Calculated properties

Compound; Symmetry; Functional; Remark; Calculated electronic energy gap E_g in the G0W0 approximation [eV]; experimental value
hexagonal Al3BC3; No. 194; G0W0@r2SCAN; -; 3.07; -
orthorhombic TaBiO4; No. 60; G0W0@r2SCAN; -; 4.50; TaBiO4 (P-1): band gap 2.77 eV (powder, UV-visible diffuse reflectance)
rhombohedral Ho4Ba3O9; No. 155; G0W0@r2SCAN; 4f levels left out; 5.23; -
cubic AgAsF6; No. 225; G0W0@r2SCAN; -; 5.83; -
russellite WBi2O6; -; G0W0@r2SCAN; -; 3.66; -
β-PbO; Pbcm; G0W0@r2SCAN; -; 3.08; band gap 2.7 eV (at an unstated temperature)
tetragonal Ti4Ca3RaO12; No. 107; G0W0@r2SCAN; -; 4.20; -
YInSe3; Cmc21; G0W0@r2SCAN; -; 2.61; -
orthorhombic Nb2MgO6; No. 60; G0W0@r2SCAN; -; 5.58; optical gap 4.2 eV (single crystal, 15 K, optical absorption edge)
triclinic Na2Te4O9; No. 2; G0W0@r2SCAN; -; 4.80; -
monoclinic CaSiO3; No. 14; G0W0@r2SCAN; -; 8.16; -
trigonal Ga4K2O7; No. 162; G0W0@r2SCAN; -; 5.84; -